First-principles data

HSE06@PBE run on tetragonal HfOS (hafnium oxysulfide) (No. 115) finished: calculated smallest direct gap = 3.126 eV
r²SCAN run on trigonal GeSiCSn (No. 156), uniaxially strained by +3.6% along [0001] finished: calculated band gap = 0.00 eV
non-SCC DFTB (tight binding) run on w-boron nitride (No. 186), +1.6% equibiaxial strain in (10-10) finished: energy relative to the unstrained cell = 6.933 meV/atom, mean in-plane stress, positive in tension = 10.45 GPa
PBEsol run on rhombohedral Co2PtNi (No. 160) finished: volume = 11.9 Å³ per atom
GFN1-xTB (tight binding) run on β-Si3N4 (P63/m), +4.5% uniaxial strain along [11-20] finished: energy relative to the unstrained cell = 16.61 meV/atom, uniaxial stress, positive in tension = 10.68 GPa
EAM (force field) run on monoclinic FePt3Ni2 (No. 10), +1.6% (001) biaxial strain, out-of-plane dimension fixed finished: energy relative to the unstrained cell = 9.203 meV/atom, mean in-plane stress, positive in tension = 7.049 GPa
r²SCAN run on orthorhombic Ge3Pb5O8 (No. 44) finished: mean electron effective mass = 0.36 electron masses
RPBE run on cubic Ba2YNbO6 (barium yttrium niobate) (No. 225) finished: volume = 15.9 Å³ per atom [measured: volume 14.99 Å³/atom (diffraction)]